Calculated properties

1. CuAlSe₂ (space group No. 84), +0.75% biaxial strain in the (001) plane: SOGGA (remark: without LO-TO splitting) highest zone-center phonon 430 cm⁻¹
2. Ni₇Al (space group No. 139), +1.5% biaxial strain in the (100) plane, other dimensions held: EAM (force field) (remark: without LO-TO splitting) highest zone-center phonon 356 cm⁻¹
3. AlSc₄InN₆ (space group No. 156): PET-OMAD-S (machine-learned potential) (remark: without LO-TO splitting) highest zone-center phonon 662 cm⁻¹
4. Cs2AgAuTe2 (space group P-6m2), +1% uniaxial strain along [0001], other dimensions held: DFT-r2SCAN (remark: without LO-TO splitting) highest zone-center phonon 134 cm⁻¹
5. CaAl2Te4 (space group I422): DFT-PBEsol (remark: without LO-TO splitting) highest zone-center phonon 341 cm⁻¹
6. Zr₃Co (space group No. 63), +0.75% shear strain between [010] and [001]: EAM (force field) (remark: doubtful: it relaxed to a cell whose proportions differ from the given one's by over 8%; without LO-TO splitting) highest zone-center phonon 237 cm⁻¹
7. KZrPO₅ (space group No. 15): DFT-r2SCAN (remark: without LO-TO splitting) highest zone-center phonon 1062 cm⁻¹
8. Lu₂Zr₂Ag (space group No. 139): SevenNet-0 (machine-learned potential) (remark: doubtful: it relaxed to a cell whose proportions differ from the given one's by over 8%; without LO-TO splitting) highest zone-center phonon 131 cm⁻¹
9. GaAl₂Sb₃ (space group No. 156): DFT-r2SCAN (remark: without LO-TO splitting) highest zone-center phonon 328 cm⁻¹
10. K2CdSnS4 (space group I-42m): DFT-PBEsol (remark: without LO-TO splitting) highest zone-center phonon 346 cm⁻¹
11. Hf₂RuPd (space group No. 225): DFT-PBEsol (remark: without LO-TO splitting) highest zone-center phonon 159 cm⁻¹
12. PbZn4SSe4 (space group R3m): DFT-r2SCAN (remark: without LO-TO splitting) highest zone-center phonon 290 cm⁻¹
13. CsLiTeO₄ (space group No. 216): SevenNet-l3i5 (machine-learned potential) (remark: without LO-TO splitting) highest zone-center phonon 841 cm⁻¹
14. AcGaF₆ (space group No. 166), at 12 GPa: PET-MAD-S 1.6+D3(BJ) (machine-learned potential) (remark: without LO-TO splitting) highest zone-center phonon 671 cm⁻¹
15. SrCd2TeO6 (space group R-3): MACE-MPA-0+D3(BJ) (machine-learned potential) (remark: without LO-TO splitting) highest zone-center phonon 689 cm⁻¹
16. Sc₃AuIn₂ (space group No. 123): DFT-PBEsol (remark: without LO-TO splitting) highest zone-center phonon 221 cm⁻¹
17. Ca₂Pd₂In (space group No. 71): PET-OMAD-S (machine-learned potential) (remark: without LO-TO splitting) highest zone-center phonon 199 cm⁻¹
18. Mg2BiS (space group R-3m): DFT-HSE06 (remark: without LO-TO splitting) highest zone-center phonon 318 cm⁻¹
19. SrNi2Si2N (space group I4/mmm), +3% uniaxial strain along [100], other dimensions held: DFT-HSE06 (remark: without LO-TO splitting) highest zone-center phonon 921 cm⁻¹
20. La₂FeNiO₆ (space group No. 148): DFT-r2SCAN (remark: doubtful; without LO-TO splitting) highest zone-center phonon 590 cm⁻¹
21. Cu₄ZnAl (space group No. 12): DFT-r2SCAN (remark: doubtful: it relaxed to a cell whose proportions differ from the given one's by over 8%; without LO-TO splitting) highest zone-center phonon 310 cm⁻¹
22. GeSi5C6 (space group C222): DFT-PBEsol (remark: without LO-TO splitting) highest zone-center phonon 864 cm⁻¹
23. MnAlSn (space group No. 62), -0.8% biaxial strain in the (001) plane: DFT-PBEsol (remark: without LO-TO splitting) highest zone-center phonon 372 cm⁻¹
24. H2HgNCl (space group Pmma), -1% uniaxial strain along [010]: HSE06+D3 (remark: without LO-TO splitting) highest zone-center phonon 3404 cm⁻¹
25. AgBrCl (space group No. 11): r2SCAN+D3(BJ) (remark: without LO-TO splitting) highest zone-center phonon 242 cm⁻¹
26. AgHg₂GaS₄ (space group No. 121): DFT-PBEsol (remark: without LO-TO splitting) highest zone-center phonon 327 cm⁻¹
27. BiSb₃ (space group No. 166): optB88-vdW (remark: without LO-TO splitting) highest zone-center phonon 149 cm⁻¹
28. 2H-WSe₂: rev-vdW-DF2 (remark: without LO-TO splitting) highest zone-center phonon 300 cm⁻¹; vs experimental value: highest zone-centre phonon = 310 cm⁻¹ (resonant Raman scattering)
29. Cs2K2CdP2 (space group R-3m): DFT-PBEsol (remark: without LO-TO splitting) highest zone-center phonon 345 cm⁻¹
30. CaB2O4 (space group Cccm): DFT-r2SCAN (remark: without LO-TO splitting) highest zone-center phonon 1248 cm⁻¹
31. Cu2ZnSnS4 (space group P-42m), -1.2% biaxial strain in the (001) plane: DFT-r2SCAN (remark: without LO-TO splitting) highest zone-center phonon 334 cm⁻¹; vs experimental value: unstrained Cu2ZnSnS4 (I-4): highest zone-centre phonon = 352 cm⁻¹ (single crystal, polarised Raman scattering)
32. MgSbSe2I (space group C2/m), +1.6% uniaxial strain along [100], other dimensions held: DFT-r2SCAN (remark: without LO-TO splitting) highest zone-center phonon 260 cm⁻¹